DFT results

Within r2SCAN+rVV10, Pb7S2Se2Te3 (P-1) (remark: doubtful) is found to have a conduction-band effective mass of 0.16 m_e.
cubic MgO2 was studied in MGGAC, where its calculated largest E_g near the Fermi energy equals 5.075 eV and its calculated energy of the lowest unoccupied state relative to the highest occupied state equals 5.075 eV. As measured, MgO2 (Pa-3) has an optical gap of 4.41 eV (nanostructure, UV-Vis absorption).
Within LDA, substitutional Ti on the Hg site in cinnabar-type HgO (site fraction 1/12) (remark: doubtful: it includes the strain energy of another functional's geometry) is found to have a ΔE_sub of -6.17 eV.
Substitutional As on the S site (site 4 of 4) in triclinic TlSbS2 (site fraction 1/16) was studied in PBEsol, where its a-axis length equals 5.996 Å, its unit cell dimension b equals 6.598 Å, its unit-cell parameter c equals 11.67 Å, its mean nearest-neighbor distance d_NN of the dopant site equals 2.684 Å and its volumetric strain based on volume per atom equals -0.548 %.
Within PBEsol+U, HoAu2(0 0 1) (I4/mmm) (thickness t = 4.5 Å) (remark: doubtful: it includes the strain energy of another functional's geometry) is found to have a surface formation energy of 1.31 J/m2.
Within optB88-vdW, Nb6PtB7 (C2/c) (far pair) is found to have an electronic DOS in a window of about ±0.4 eV centered on the Fermi energy of 0.364 states/eV per atom.
Al3B5N5P3 (Cm) was studied in rVV10, where its calculated E_g equals 1.01 eV.
Within rVV10, substitutional Sb on the Se site (site 3 of 3) in Si2SSe3 (Cm) (site fraction 1/18) is found to have a calculated energy of the lowest unoccupied state relative to the highest occupied state of 0.405 eV.
Ca2Ru2BC (P4mm) was studied in PET-MAD-S 1.6 (machine-learned potential), where its atomic volume equals 19.7 Å^3/atom.
BaSr4Ca (P4/mmm) was studied in HSEsol, where its calculated E_g equals 0.00 eV.
Hf substituting for Ti (site 2 of 4) in Ti4CrCN4 (R3m) (1 in 16) was studied in PBEsol, where its electronic DOS in a window of about ±0.4 eV centered on the Fermi energy equals 0.391 states/eV per atom, its near-E_F spin polarization equals 4.71 %, its M_tot per cell equals 8.571 μB and its highest spin moment of any atom equals 2.005 μB.
UWN4 (P4/mmm) was studied in r2SCAN, where its calculated E_g equals 0.00 eV.